DFT results

Task: estimate the GFN1-xTB (tight binding) result for a neutral vacant carbon site (Va_C) (site 4 of 6) in SnSi5C6 (P3m1) (calculated in a cell of 48 atoms).
Answer: calculated largest E_g near the Fermi energy 0.212 eV and calculated energy gap between occupied and unoccupied states 0.000 eV

Q: What does GGA-PBEsol give for InGaAl2O6 (Cm)?
A: The calculated largest E_g near the Fermi energy is 2.253 eV and the calculated energy gap between occupied and unoccupied states is 2.253 eV.

Task: estimate the GGA-PBE result for a neutral O vacancy (site 2 of 4) in HfZr2TiO8 (Cmm2) (24-atom cell) (remark: doubtful: the moment doesn't fit the electron count, so bands are partly filled on this k-mesh).
Answer: calculated largest E_g near the Fermi energy 2.555 eV and calculated energy gap between occupied and unoccupied states 0.000 eV

Task: estimate the HSE06@PBE result for a neutral vacant oxygen site (Va_O) in low cristobalite (silica) (calculated in a cell of 24 atoms).
Answer: calculated largest E_g near the Fermi energy 7.035 eV and calculated energy gap between occupied and unoccupied states 7.035 eV
In experiments on undoped SiO2 (quartz, P3121), the band gap is 9.0 eV (approximate).

Task: estimate the HSE result for Sc2InGaO6 (R3).
Answer: calculated largest E_g near the Fermi energy 4.610 eV and calculated energy gap between occupied and unoccupied states 4.610 eV

Task: estimate the DFT-LDA result for MgZnO2 (P-6m2).
Answer: calculated largest E_g near the Fermi energy 1.344 eV and calculated energy gap between occupied and unoccupied states 1.344 eV
When Mg0.5Zn0.5O (alloy) is measured, the band gap is 4.5 eV (film).

Task: estimate the GGA-PBE result for B4N3P (Cm).
Answer: calculated largest E_g near the Fermi energy 0.772 eV and calculated energy gap between occupied and unoccupied states 0.772 eV

Task: estimate the GGA-PBEsol result for a neutral S interstitial in Na2H6SeSO10 (P1) (40-atom cell).
Answer: calculated largest E_g near the Fermi energy 2.822 eV and calculated energy gap between occupied and unoccupied states 2.822 eV

Task: estimate the PBE+D3(BJ) result for chlorine replacing sulfur (Cl_S) (site 3 of 3) in HfZrS3Se (Pm) (1 out of 12).
Answer: calculated largest E_g near the Fermi energy 0.735 eV and calculated energy gap between occupied and unoccupied states 0.000 eV

Q: What does RPBE give for zinc-blende GaN (F-43m)?
A: The calculated largest E_g near the Fermi energy is 1.916 eV and the calculated energy gap between occupied and unoccupied states is 1.916 eV.
In experiments on it, the band gap is 3.23 eV (zincblende, 298 K).

Task: estimate the HSE06@PBE result for neutral hydrogen in an interstitial position (H_i) in lithium thioantimonite (Li3SbS3) (R-3) (calculated in a cell of 28 atoms).
Answer: calculated largest E_g near the Fermi energy 1.128 eV, calculated energy gap between occupied and unoccupied states 0.877 eV, M_tot per cell 1 μB and largest single-site spin moment (m_max) 0.269 μB

Q: What does r²SCAN give for delafossite AgInO2 (R-3m)?
A: The calculated largest E_g near the Fermi energy is 0.722 eV and the calculated energy gap between occupied and unoccupied states is 0.722 eV.
Experiment gives AgInO2 (R-3m) an optical gap of 1.9 eV (optical onset).

Q: What does r2SCAN+rVV10 give for Te substituting for S (site 2 of 4) in InGa3S4 (P3m1) (1 in 16)?
A: The calculated largest E_g near the Fermi energy is 1.593 eV and the calculated energy gap between occupied and unoccupied states is 1.593 eV.

Q: What does GGA-PBEsol give for La2FeAlO6 (R-3) (remark: doubtful)?
A: The calculated largest E_g near the Fermi energy is 0.598 eV and the calculated energy gap between occupied and unoccupied states is 0.598 eV.

Task: estimate the HSE result for Pb2CuTeO6 (I4/m).
Answer: calculated largest E_g near the Fermi energy 2.555 eV, calculated energy gap between occupied and unoccupied states 2.555 eV and largest single-site spin moment (m_max) 0.769 μB

Q: What does PW91 give for neutral lithium in an interstitial position (Li_i) in monoclinic gallium(III) sulfide (calculated in a cell of 30 atoms)?
A: The calculated largest E_g near the Fermi energy is 1.504 eV and the calculated energy gap between occupied and unoccupied states is 0.000 eV.
Experiment gives undoped Ga2S3 (α, monoclinic, Cc) an optical gap of 3.44 eV.

Q: What does PBE0 give for Y2Sc3AlN6 (C2/m)?
A: The calculated largest E_g near the Fermi energy is 1.918 eV and the calculated energy gap between occupied and unoccupied states is 1.918 eV.

Q: What does HSE06@PBE give for Ga3B4As7 (Cm)?
A: The calculated largest E_g near the Fermi energy is 0.999 eV.

Q: What does r2SCAN+D3(BJ) give for a neutral Te vacancy in zinc-blende CdTe (F-43m) (32-atom cell)?
A: The calculated largest E_g near the Fermi energy is 1.387 eV and the calculated energy gap between occupied and unoccupied states is 1.387 eV.
As measured, undoped CdTe (F-43m) has a band gap of 1.45 eV (298 K).

Task: estimate the LAK result for iodine replacing sulfur (I_S) (3-fold site) in a sheet of Bi4S3Te3 (1 out of 6).
Answer: calculated largest E_g near the Fermi energy 0.903 eV and calculated energy gap between occupied and unoccupied states 0.000 eV

Q: What does HSE06@PBE give for MgZnTe2 (P3m1)?
A: The calculated largest E_g near the Fermi energy is 2.177 eV and the calculated energy gap between occupied and unoccupied states is 2.177 eV.

Task: estimate the HSE result for a neutral vacant oxygen site (Va_O) (site 4 of 5) in monoclinic scandium oxide (calculated in a cell of 30 atoms).
Answer: calculated largest E_g near the Fermi energy 2.935 eV and calculated energy gap between occupied and unoccupied states 1.960 eV
Measurements on undoped Sc2O3 (Ia-3) find a band gap of 5.9 eV (single crystal).

Q: What does GGA-PBE give for elpasolite Rb2NaFeF6?
A: The calculated largest E_g near the Fermi energy is 1.591 eV and the calculated energy gap between occupied and unoccupied states is 1.591 eV.

Q: What does GGA-PBEsol give for Al3AsP2 (P3m1)?
A: The calculated largest E_g near the Fermi energy is 1.212 eV and the calculated energy gap between occupied and unoccupied states is 1.212 eV.